DFT results

Formula  Space group  Case  measured  Theory  Remark  Result
YNb6Sn6  P6/mmm  -  -  r²SCAN, from the Fermi surface  -  mean plasma frequency 2.17 eV
YCo2Si2  I4/mmm  -  -  r²SCAN  -  density 6.05 g/cm³; energy above competing phases -96 meV/atom; cohesive energy 5.34 eV/atom; states at Fermi level 0.42 per eV per atom
NaHg2InO4  C2/m  -  -  r²SCAN+rVV10 with independent particles and HSE06's gap, at 589 nm  -  birefringence at 589 nm, if that lies below the direct gap 0.365; refractive index at 589 nm, if that lies below the direct gap 2.20
CdReCO6  P-1  -  -  r²SCAN  without LO-TO splitting  top optical phonon 1635 cm-1
ThCuAsO  P4/nmm  -  -  r²SCAN  -  volume 17 Å³/atom
CuSe  P4/nmm  wavelength: 633, thickness: 10  -  r²SCAN  -  contrast of the reflectance between polarisations at 633 nm 13 points
wurtzite ZnTe  P63mc  start: r²SCAN  ZnTe (P63mc): band gap = 2.3 eV (nanostructure, micro-photoluminescence of single nanowires at room temperature)  GW (G0W0 from r²SCAN)  -  calculated band gap 2.6 eV
Sr2AlVO6  Fm-3m  -  -  DD-r²SCANH with spin-orbit coupling  -  excess of the least direct gap over the band gap by DD-r2SCANH 0.11 eV